With DFT-HSE06, we obtain for CuAlTe2 (copper aluminum telluride) (space group I-42d, No. 122) a computed least direct gap of 2.20 eV and a computed band gap with spin-orbit coupling of 1.99 eV. Measurements on it find a band gap of 2.06 eV. Calculations on CuAlAs4 (space group P41, No. 76) (gap: HSE06, wavelength: 589, thickness: 500) with r2SCAN with independent particles and HSE06's gap, where absorption reaches 1 per μm (remark: by direct transitions alone, 0.42 eV above the indirect gap) yield a photon energy at which absorption reaches 1 per μm of 1.60 eV. Calculations on NaSbTe2 (space group R-3m) with DFT-HSE06 yield a computed band gap of 1.2 eV. As measured, NaSbTe2 (alloy, Fm-3m) has a band gap of 0.47 eV. With r2SCAN+U, we obtain for FeCrRhO4 (space group Imma, No. 74) a formation energy of -1.7 eV per atom.